{"compound": "rubidium germanium chloride (RbGeCl3)", "space_group": "P2_1/m", "method": "MS2", "calculated band gap [eV]": 3.9, "experiment": "optical gap = 3.9 eV (powder, UV-visible absorption edge)"}
{"compound": "lithium niobite (LiNbO2)", "system": "(11-20) facet, film thickness 7.2 Å", "method": "HSE06@PBE", "calculated band gap [eV]": 0.8}
{"compound": "2H β-gallium selenide", "system": "free-standing 2D crystal, number of layers: 3", "method": "PBE0@PBE", "calculated band gap [eV]": 2.6, "experiment": "GaSe (P63/mmc): band gap = 3.0 eV (film, doped, 2 layers, 77 K, scanning tunnelling spectroscopy)"}
{"compound": "ZrTiC", "space_group": "R3m", "method": "PW91", "calculated band gap [eV]": 0.0}
{"compound": "Sr2Ca2SiGe (100)", "space_group": "Pmn2_1", "system": "film thickness 9.8 Å", "method": "HSE06@PBE", "calculated band gap [eV]": 0.6}
{"compound": "BeZrB", "space_group": "P-6m2", "system": "(11-20) surface, 8.5 Å film", "method": "DFT (PBEsol)", "calculated band gap [eV]": 0.0}
{"compound": "ordered Al0.5Ga0.5As", "space_group": "Cm", "method": "HSE06@PBE", "calculated band gap [eV]": 1.9}
{"compound": "SnGeSi4", "space_group": "P3m1", "method": "HSE06@PBE", "calculated band gap [eV]": 0.7}
{"compound": "CaCu2Pt3", "space_group": "Cmmm", "method": "WC", "calculated band gap [eV]": 0.0}
{"compound": "LaNi2SiGe (110)", "space_group": "I4mm", "system": "film thickness 4.1 Å", "method": "r2SCAN meta-GGA", "calculated band gap [eV]": 0.0}
{"compound": "Ag2CdHgAs2S6", "space_group": "P1", "method": "HSE06 hybrid DFT", "calculated band gap [eV]": 2.3}
{"compound": "CuPt-ordered InP0.5As0.5", "method": "LDA+SOC", "calculated band gap [eV]": 0.0}
{"compound": "zincblende copper(I) chloride (110)", "system": "film thickness 7.5 Å", "method": "HSE06 hybrid DFT", "calculated band gap [eV]": 3.1, "experiment": "bulk CuCl (F-43m): band gap = 3.31 eV"}
{"compound": "YbBiSb", "space_group": "Amm2", "method": "DFT (PBE)", "calculated band gap [eV]": 0.0}
{"compound": "platinum monogermanide (PtGe)", "system": "slab cut parallel to the (010) plane, thickness: approx. 7 Å", "method": "DFT (PBE)", "calculated band gap [eV]": 0.0}
{"compound": "TaSnS4", "space_group": "P2/m", "system": "sheet, 2 layers", "method": "optB88-vdW", "calculated band gap [eV]": 0.0}
{"compound": "BiSbI6", "space_group": "R3", "system": "free-standing 2D crystal, 1-layer slab", "method": "HSE06 hybrid DFT", "calculated band gap [eV]": 2.9}
{"compound": "ordered AlP0.5As0.5", "space_group": "P3m1", "method": "HSE06@PBE", "calculated band gap [eV]": 2.4}
{"compound": "BaSnPCl", "space_group": "R3m", "method": "DFT-LDA", "calculated band gap [eV]": 1.1}
{"compound": "HfTiMoN3", "space_group": "Pm", "method": "r2SCAN meta-GGA", "calculated band gap [eV]": 0.0}
{"compound": "Sc2GaN3", "space_group": "P-3m1", "method": "HSE06 hybrid DFT", "calculated band gap [eV]": 1.9}
{"compound": "ordered Ga0.5Al0.5N", "space_group": "P3m1", "method": "HSE06@PBE", "calculated band gap [eV]": 4.0}
{"compound": "ScSiGeNbTe8", "space_group": "Cm", "method": "DFT-LDA", "calculated band gap [eV]": 0.0}
{"compound": "Ta3Ti", "space_group": "Cmmm", "method": "revPBE", "calculated band gap [eV]": 0.0}